DFT results

Task: estimate the r2SCAN+rVV10 result for Sm$_2$ZnSb$_4$ (samarium zinc antimonide) (space group P-4m2).
Answer: bulk modulus 66 GPa

Q: What does DFT-r2SCAN give for the Pr-Ni-Pt compound PrNi$_2$Pt$_3$ (space group P6/mmm)?
A: The bulk modulus is 175 GPa.

Task: estimate the DFT-r2SCAN result for the Zr-Ir compound Zr$_3$Ir (space group I-42m).
Answer: bulk modulus 127 GPa

Q: What does DFT-r2SCAN give for β-MgPd$_3$?
A: The bulk modulus is 144 GPa.

Q: What does DFT-r2SCAN give for Ir$_3$Si (iridium silicide) (space group Cmcm)?
A: The bulk modulus is 305 GPa.

Task: estimate the DFT-r2SCAN result for Zr$_2$CBi (space group P6$_3$/mmc).
Answer: bulk modulus 128 GPa

Task: estimate the r2SCAN+rVV10 result for the Ca-Bi compound Ca$_2$Bi (space group I4/mmm).
Answer: bulk modulus 36 GPa

Q: What does r2SCAN+rVV10 give for anti-Ruddlesden–Popper Ba$_4$As$_2$O?
A: The bulk modulus is 44 GPa.

Q: What does DFT-r2SCAN give for C-type Gd$_2$O$_3$?
A: The bulk modulus is 142 GPa.
In experiments on it, the bulk modulus is 125 GPa (powder, equation of state).

Q: What does r2SCAN+rVV10 give for LaSi2P6 (space group Cmc21)?
A: The bulk modulus is 68 GPa.

Q: What does DFT-r2SCAN give for L21 ScPd$_2$Al?
A: The bulk modulus is 143 GPa.

Task: estimate the DFT-r2SCAN result for MgZn$_2$N$_2$ (magnesium zinc nitride) (space group P-3m1).
Answer: bulk modulus 144 GPa

Q: What does DFT-r2SCAN give for SmHf$_2$N$_3$ (samarium hafnium nitride) (space group I4/mmm)?
A: The bulk modulus is 229 GPa.

Q: What does DFT-r2SCAN give for Sc$_{11}$Ga$_{20}$WO$_{48}$ (scandium gallium tungsten oxide) (space group F222)?
A: The bulk modulus is 183 GPa.

Task: estimate the DFT-r2SCAN result for Zr36Ge17SbN18 (space group P-6m2).
Answer: bulk modulus 166 GPa

Q: What does DFT-r2SCAN give for Sm$_8$Pd$_7$ZnSb$_{16}$ (samarium palladium zinc antimonide) (space group I-4m2)?
A: The bulk modulus is 74 GPa.

Task: estimate the DFT-r2SCAN result for TiCoSi (titanium cobalt silicide) (space group Pnma).
Answer: bulk modulus 186 GPa

Q: What does r2SCAN+rVV10 give for Cs8FeAu8I16Br7 (space group P1)?
A: The bulk modulus is 16 GPa.

Q: What does DFT-r2SCAN give for C49 TiSi$_2$ (space group Cmcm)?
A: The bulk modulus is 135 GPa.
In experiments on TiSi2 (Fddd), the bulk modulus is 148.9 GPa (single crystal, Hill average of Nakamura's measured elastic constants).

Task: estimate the r2SCAN+rVV10 result for BiPd2SbS2 (space group P21).
Answer: bulk modulus 98 GPa

Q: What does r2SCAN+rVV10 give for the Sc-Cu-In compound ScCuIn$_2$ (space group Cmcm)?
A: The bulk modulus is 89 GPa.

Q: What does DFT-r2SCAN give for the Y-Rh-Ga compound Y$_3$RhGa$_3$ (space group Cmcm)?
A: The bulk modulus is 83 GPa.

Task: estimate the r2SCAN+rVV10 result for Cu2TeCl2 (space group R3).
Answer: bulk modulus 26 GPa

Task: estimate the r2SCAN+rVV10 result for La2NiP (space group Cmcm).
Answer: bulk modulus 58 GPa

Task: estimate the DFT-r2SCAN result for Ca2Hg7 (space group P-3m1).
Answer: bulk modulus 41 GPa

Task: estimate the DFT-r2SCAN result for the Sc-Ni-Ir compound Sc$_4$Ni$_3$Ir (space group Im-3m).
Answer: bulk modulus 132 GPa

Task: estimate the DFT-r2SCAN result for the Th-Hg-Pb compound Th$_2$HgPb$_5$ (space group Pbam).
Answer: bulk modulus 66 GPa

Q: What does DFT-r2SCAN give for Li$_4$GaGe (lithium gallium germanide) (space group P6/mmm)?
A: The bulk modulus is 40 GPa.

Q: What does DFT-r2SCAN give for the Sr-Hg compound Sr$_5$Hg$_3$ (space group I4/mcm)?
A: The bulk modulus is 24 GPa.

Q: What does r2SCAN+rVV10 give for LiCu3TiSe4 (space group P-43m)?
A: The bulk modulus is 52 GPa.

Task: estimate the r2SCAN+rVV10 result for the Sr-Pt-In compound SrPtIn$_6$ (space group P4/mmm).
Answer: bulk modulus 62 GPa

Q: What does r2SCAN+U+rVV10 give for LiTiVO$_4$ (lithium titanium vanadium oxide) (space group Imma)?
A: The bulk modulus is 133 GPa.